Simulation summary

Compound	Space group	Theory	Atomic volume [Å3/atom]	observed
ZnSe	P4/nmm	HSE06+D3	21	ZnSe (F-43m): volume = 22.55 Å³/atom (diffraction)
Hg3IrTm4	No. 65	r²SCAN	23	-
K5NO6H4	No. 1	HSE06+D3	15	-
CuTeCl	No. 63	r²SCAN	26	-
calcium silicon nitride (CaSiN2)	No. 9	r²SCAN	12	CaSiN2 (Pbca): volume = 12.11 Å³/atom (150 K, diffraction)
Cu2PSe4	No. 121	r²SCAN	22	-
NiMoSi	No. 62	r²SCAN	13	-
HgPbI4	No. 8	r²SCAN+rVV10	42	-